Hf₂Ti in P6₃/mmc, No. 194 by r2SCAN => maximum on-site magnetic moment 0.52 μ_B, magnetic polarization J 0.00 T, abs(P(EF)) 0.00 %, magnetic energy difference ΔE = E_other − EFM (lowest-energy other order) -7 meV per magnetic atom
pyrochlore Y₂Mn₂O₇ by r2SCAN+U => maximum on-site magnetic moment 2.71 μ_B, magnetic polarization J 0.57 T, magnetic energy difference ΔE = E_other − EFM (lowest-energy other order) 5 meV per magnetic atom [expt.: saturation moment per atom 0.4818 μB (powder, 5 K, magnetization versus field)]
NiCoO₂ in R3̄m, No. 166 by r2SCAN => maximum on-site magnetic moment 2.50 μ_B, magnetic polarization J 0.32 T, magnetic energy difference ΔE = E_other − EFM (lowest-energy other order) -135 meV per magnetic atom
Ca₉Re₁₀O₄₀ in I4̄, No. 82 by r2SCAN (remark: the magnetic order is undecided) => maximum on-site magnetic moment 0.33 μ_B, magnetic polarization J 0.09 T, abs(P(EF)) 100 %, magnetic energy difference ΔE = E_other − EFM (lowest-energy other order) -1 meV per magnetic atom
Co₂Ge in I4/mmm, No. 139 by r2SCAN => maximum on-site magnetic moment 1.58 μ_B, magnetic polarization J 0.98 T, abs(P(EF)) 55 %, magnetic energy difference ΔE = E_other − EFM (lowest-energy other order) 50.6 meV per magnetic atom
Mg₂NiPt in Fm3̄m, No. 225 by r2SCAN (remark: the magnetic order is undecided) => maximum on-site magnetic moment 0.56 μ_B, magnetic polarization J 0.00 T, abs(P(EF)) 0.00 %, magnetic energy difference ΔE = E_other − EFM (lowest-energy other order) -1 meV per magnetic atom
CuSc₄Nb₅O₂₀ in P2/c, No. 13 by r2SCAN => maximum on-site magnetic moment 1.03 μ_B, magnetic polarization J 0.00 T, magnetic energy difference ΔE = E_other − EFM (lowest-energy other order) -10 meV per magnetic atom
Th2C in R-3m by r2SCAN+D4 => maximum on-site magnetic moment 0.04 μ_B, magnetic polarization J 0.02 T, abs(P(EF)) 7 %
Fe12CN2 in P312 by r2SCAN => maximum on-site magnetic moment 2.78 μ_B, magnetic polarization J 2.30 T, abs(P(EF)) 56 %, magnetic energy difference ΔE = E_other − EFM (lowest-energy other order) 47 meV per magnetic atom
Na2Mn3O7 in P-1 by r2SCAN+U (remark: the magnetic order is undecided) => maximum on-site magnetic moment 2.60 μ_B, magnetic polarization J 0.76 T, magnetic energy difference ΔE = E_other − EFM (lowest-energy other order) 0.0 meV per magnetic atom
CaIrO3 in P21/m by r2SCAN => maximum on-site magnetic moment 0.46 μ_B, magnetic polarization J 0.20 T, abs(P(EF)) 84 %, magnetic energy difference ΔE = E_other − EFM (lowest-energy other order) 6 meV per magnetic atom [expt.: CaIrO3 (Cmcm): saturation moment per atom 0.008 μB (polycrystal, 5 K, SQUID magnetometry)]
KW2O5 in Pnma by r2SCAN => maximum on-site magnetic moment 0.47 μ_B, magnetic polarization J 0.00 T, abs(P(EF)) 0.00 %, magnetic energy difference ΔE = E_other − EFM (lowest-energy other order) -38.6 meV per magnetic atom
Ti₄Hg₂Zn₃ in I4/mmm, No. 139 by r2SCAN (remark: the magnetic order is undecided) => maximum on-site magnetic moment 0.83 μ_B, magnetic polarization J 0.00 T, abs(P(EF)) 0.00 %, magnetic energy difference ΔE = E_other − EFM (lowest-energy other order) -5 meV per magnetic atom
Co₂MnGe in Cmcm, No. 63 by r2SCAN => maximum on-site magnetic moment 3.23 μ_B, magnetic polarization J 1.27 T, abs(P(EF)) 60 %, magnetic energy difference ΔE = E_other − EFM (lowest-energy other order) 91 meV per magnetic atom [expt.: Co2MnGe (Fm-3m): ordered moment 3.61 μB (for Mn, spin moment, neutron scattering); Co2MnGe (L21, Fm-3m): saturation magnetisation 1.259 T]
AlTi₆O₃ in R3̄m, No. 166 by r2SCAN => maximum on-site magnetic moment 0.46 μ_B, magnetic polarization J 0.00 T, abs(P(EF)) 0.00 %, magnetic energy difference ΔE = E_other − EFM (lowest-energy other order) -20.8 meV per magnetic atom
CuMg₆Ni₁₁O₁₈ in P1, No. 1 by r2SCAN+U => maximum on-site magnetic moment 1.67 μ_B, magnetic polarization J 0.00 T, magnetic energy difference ΔE = E_other − EFM (lowest-energy other order) -75 meV per magnetic atom
VNiPt in Cmcm by r2SCAN => maximum on-site magnetic moment 1.00 μ_B, magnetic polarization J 0.41 T, abs(P(EF)) 41 %, magnetic energy difference ΔE = E_other − EFM (lowest-energy other order) 11 meV per magnetic atom
Ba3AlO5 in I4/mcm by r2SCAN => maximum on-site magnetic moment 0.43 μ_B, magnetic polarization J 0.08 T, abs(P(EF)) 100 %
Na₂MnPt₉Si₅ in C2, No. 5 by r2SCAN => maximum on-site magnetic moment 4.15 μ_B, magnetic polarization J 0.00 T, abs(P(EF)) 0.00 %, magnetic energy difference ΔE = E_other − EFM (lowest-energy other order) -16 meV per magnetic atom
FeIrAl₂ in I4/mmm, No. 139 by r2SCAN => maximum on-site magnetic moment 2.13 μ_B, magnetic polarization J 0.00 T, abs(P(EF)) 0.00 %, magnetic energy difference ΔE = E_other − EFM (lowest-energy other order) -107 meV per magnetic atom
BeNiAl₃BO₈ in Pmc2₁, No. 26 by r2SCAN+U => maximum on-site magnetic moment 1.69 μ_B, magnetic polarization J 0.00 T, magnetic energy difference ΔE = E_other − EFM (lowest-energy other order) -2 meV per magnetic atom
Ni2Pt3 in R-3m by r2SCAN (remark: the magnetic order is undecided) => maximum on-site magnetic moment 1.09 μ_B, magnetic polarization J 0.00 T, abs(P(EF)) 0.00 %, magnetic energy difference ΔE = E_other − EFM (lowest-energy other order) -2.4 meV per magnetic atom
Fe₇Co₈Al in Pm3̄m, No. 221 by r2SCAN => maximum on-site magnetic moment 3.09 μ_B, magnetic polarization J 2.19 T, abs(P(EF)) 25 %, magnetic energy difference ΔE = E_other − EFM (lowest-energy other order) 323 meV per magnetic atom
NbMn₂Co₄Bi₄ in P4/mmm, No. 123 by r2SCAN => maximum on-site magnetic moment 4.06 μ_B, magnetic polarization J 0.60 T, abs(P(EF)) 25 %, magnetic energy difference ΔE = E_other − EFM (lowest-energy other order) 16 meV per magnetic atom
Ti₆Mo₂N₉ in Immm, No. 71 by r2SCAN (remark: the magnetic order is undecided) => maximum on-site magnetic moment 0.35 μ_B, magnetic polarization J 0.08 T, abs(P(EF)) 42 %, magnetic energy difference ΔE = E_other − EFM (lowest-energy other order) 2 meV per magnetic atom
Ta₂WO₃ in P4/mmm, No. 123 by r2SCAN => maximum on-site magnetic moment 0.31 μ_B, magnetic polarization J 0.00 T, abs(P(EF)) 0.00 %, magnetic energy difference ΔE = E_other − EFM (lowest-energy other order) -9.9 meV per magnetic atom
V₅₇Te₇ in Im3̄m, No. 229 by r2SCAN (remark: the magnetic order is undecided) => maximum on-site magnetic moment 0.45 μ_B, magnetic polarization J 0.00 T, abs(P(EF)) 0.00 %, magnetic energy difference ΔE = E_other − EFM (lowest-energy other order) -1 meV per magnetic atom
Gd7Cu16TaO32 in P1 by r2SCAN+U => maximum on-site magnetic moment 6.89 μ_B, magnetic polarization J 0.00 T, magnetic energy difference ΔE = E_other − EFM (lowest-energy other order) -7 meV per magnetic atom
AgCu₆O₈ in Pmn2₁, No. 31 by r2SCAN (remark: the magnetic order is undecided) => maximum on-site magnetic moment 0.51 μ_B, magnetic polarization J 0.07 T, abs(P(EF)) 74 %, magnetic energy difference ΔE = E_other − EFM (lowest-energy other order) -14 meV per magnetic atom
AlZr12Sn2RuO32 in Fmm2 by r2SCAN => maximum on-site magnetic moment 1.54 μ_B, magnetic polarization J 0.00 T, magnetic energy difference ΔE = E_other − EFM (lowest-energy other order) -1 meV per magnetic atom
Sr₁₆HgHf₇O₃₂ in P2/m, No. 10 by r2SCAN => maximum on-site magnetic moment 0.38 μ_B, magnetic polarization J 0.00 T, magnetic energy difference ΔE = E_other − EFM (lowest-energy other order) -93 meV per magnetic atom
Zr₃Fe₅Al in P6₃/mcm, No. 193 by r2SCAN => maximum on-site magnetic moment 2.64 μ_B, magnetic polarization J 0.64 T, abs(P(EF)) 10 %, magnetic energy difference ΔE = E_other − EFM (lowest-energy other order) 50 meV per magnetic atom